DFT results

We ran DFT-HSE06 on AgGaHg2S4 (I-42m, no. 121) ((001) plane strained biaxially by +1%) and found that its a is 5.910 Å, its lattice constant c is 10.98 Å, its ρ is 6.124 g cm⁻³, its average distance from each atom to its closest neighbor is 2.401 Å, its minimum first-shell coordination distance d_min of Hg is 2.563 Å and its longest Hg bond length in the first coordination shell is 2.563 Å.
We ran DFT-HSE06 on CaCs2H6Sr (Fm-3m, no. 225) and found that its a is 9.474 Å, its ρ is 3.121 g cm⁻³ and its average distance from each atom to its closest neighbor is 2.520 Å.
When Sn2TiS2Se4 (P-3m1) is calculated with r2SCAN+rVV10, the a is 3.703 Å, the lattice constant c is 18.22 Å, the ρ is 5.104 g cm⁻³ and the average distance from each atom to its closest neighbor is 2.617 Å.
When Rh2ZnAl (Fm-3m) is calculated with DFT-r2SCAN, the a is 5.956 Å, the ρ is 9.372 g cm⁻³, the average distance from each atom to its closest neighbor is 2.579 Å, the minimum first-shell coordination distance d_min of Al is 2.579 Å and the longest Al bond length in the first coordination shell is 2.579 Å.
We ran DFT-r2SCAN on CaN4Sr (C2, no. 5) and found that its a is 6.444 Å, its unit cell dimension b is 4.037 Å, its lattice constant c is 6.667 Å, its ρ is 3.623 g cm⁻³, its average distance from each atom to its closest neighbor is 1.616 Å and its Sr–neighbour distance averaged over the 10 closest atoms is 2.708 Å.
We ran DFT-r2SCAN on Cd2Zn4SOTe4 (C2) and found that its a is 5.941 Å, its unit cell dimension b is 17.30 Å, its lattice constant c is 5.936 Å, its ρ is 5.688 g cm⁻³, its average distance from each atom to its closest neighbor is 2.407 Å and its angle β between the conventional lattice vectors a and c is 91.14 deg.
When HfP4Zr3 (Pm-3m, no. 221) is calculated with DFT-r2SCAN, the a is 5.275 Å, the ρ is 6.519 g cm⁻³ and the average distance from each atom to its closest neighbor is 2.637 Å.
When rocksalt gallium monotelluride (-3% uniaxial deformation along [111]) is calculated with DFT-r2SCAN, the a is 5.839 Å, the ρ is 6.591 g cm⁻³, the average distance from each atom to its closest neighbor is 2.920 Å, the minimum first-shell coordination distance d_min of Ga is 2.920 Å, the longest Ga bond length in the first coordination shell is 2.920 Å and the mean ε_trans is 0.926 %. When unstrained GaTe (monoclinic, C2/m) is measured, the density is 5.44 g/cm³.
When BCo3Zr (Pm-3m, no. 221) is calculated with DFT-r2SCAN, the a is 3.839 Å, the ρ is 8.184 g cm⁻³ and the average distance from each atom to its closest neighbor is 2.078 Å.
When Pt2CuGa (Cmmm) is calculated with DFT-PBEsol, the a is 5.587 Å, the unit cell dimension b is 6.995 Å, the lattice constant c is 2.826 Å, the ρ is 15.74 g cm⁻³ and the average distance from each atom to its closest neighbor is 2.647 Å.
We ran DFT-r2SCAN on Li2HgBr4 (I-42m) (at 0.5 GPa) and found that its a is 5.843 Å, its lattice constant c is 11.57 Å, its ρ is 4.489 g cm⁻³ and its average distance from each atom to its closest neighbor is 2.531 Å.
When hexagonal magnesium boronitride ((0001) plane strained biaxially by +0.75%) is calculated with DFT-HSE06, the a is 3.560 Å, the lattice constant c is 15.96 Å, the ρ is 2.384 g cm⁻³, the average distance from each atom to its closest neighbor is 1.737 Å, the minimum first-shell coordination distance d_min of N is 1.337 Å and the longest N bond length in the first coordination shell is 2.055 Å. Experiment gives Mg3BN3 (hexagonal, Mg3BN3(I), low-pressure phase, P63/mmc) a density of 2.4 g/cm³ (calculated from lattice parameters). Experiment gives unstrained Mg3BN3 (P63/mmc) a = 3.545, c = 16.035 Å (diffraction).